Computed values

1. Re-Pd-Ag-In compound RePdAgIn (space group No. 216): DFT-PBEsol (remark: doubtful: the cell is unstable against strain in DFT) elastic modulus C11 150.3 GPa, elastic modulus C12 175.7 GPa, elastic modulus C44 90.51 GPa
2. ordered In0.5Al0.5N (space group No. 156), ordered P3m1 structure with 38% unlike-atom pairs: DFT-HSE06 (remark: doubtful: it includes the strain energy of another functional's geometry) relative energy vs. the P3m1 ordering with 25% heteroatomic pairs -0.099 meV/atom
3. S1 Se1 W1, 2D sheet, in-plane strain: -0.8%, biaxial: Stillinger-Weber (force field) total energy per atom referenced to zero strain 1.814 meV/atom, mean normal membrane stress (tension positive) -1.248 N/m
4. tetragonal PbTiO3 (space group No. 99): PBEsol+U minimum optical phonon frequency ω_min at the Γ point (imaginary modes negative) 51.22 cm^-1
5. nickel telluride (NiTe) (space group No. 194), in the unit cell of PdTe: DFT-PBEsol electronic DOS in a window of about ±0.2 eV centered on the Fermi energy 0.741 states/eV per atom, mean Fermi speed 4.338 10⁵ m/s, highest spin moment of any atom 0.000 μ_B, free-carrier plasma energy averaged over all directions 5.423 eV, ω_p (basal plane) 4.991 eV, intraband plasma energy for polarisation parallel to the c axis 6.198 eV
6. tin zinc oxide (SnZnO2) (space group No. 6), under an applied pressure of 0.5 GPa: rev-vdW-DF2 maximum first-shell bond length around oxygen 2.137 angstrom, relative volume change -2.968 %
7. Au3In2Sn (space group C2/m): DFT-PBEsol mean atomic volume 20.8 A^3/atom
8. LaYO3 (space group P3m1), +2.4% biaxial strain in the (0001) plane: PW91 theoretical minimum direct band gap 4.271 eV
9. ordered Ga1.5Al0.5O3 (space group No. 8), +1% uniaxial strain parallel to [010]: PET-MAD-S 1.6 (machine-learned potential) mean atomic volume 10.3 A^3/atom
10. hcp Zn: DFT-r2SCAN electronic DOS in a window of about ±0.2 eV centered on the Fermi energy 0.176 states/eV per atom, mean Fermi speed 14.92 10⁵ m/s
11. zirconium titanium tin sulfide (ZrTiSn2S8), 2D sheet, in-plane strain: +0.75%, biaxial: HSEsol conduction band minimum below the vacuum level 5.62 eV
12. hexagonal TaSi2, -1.5% isotropic strain within the (11-20) plane: DFT-PBEsol electronic DOS in a window of about ±0.2 eV centered on the Fermi energy 0.323 states/eV per atom, total energy per atom referenced to zero strain 10.25 meV/atom, average in-plane stress (tensile positive) -7.882 GPa
13. Eu-Pd-Al compound EuPd2Al3 (space group No. 191): PBE+U mean atomic volume 18.9 A^3/atom [observed: volume = 18.41 Å³/atom (diffraction)]
14. gallium aluminum oxide (GaAlO3) (space group No. 140): SevenNet-0 (machine-learned potential) formation energy from the elements -2.05 eV per atom
15. tantalum tungsten sulfide (TaWS4), 2D sheet, uniaxially strained in-plane by -1.5%, normal to a shortest lattice vector: DFT-PBEsol (remark: without LO-TO splitting) highest phonon wavenumber at q = 0 (without LO–TO splitting) 398 cm^-1
16. calcium selenide (CaSe2) (space group No. 139), +2% uniaxial strain parallel to [001]: HSE06@PBE theoretical minimum direct band gap 1.117 eV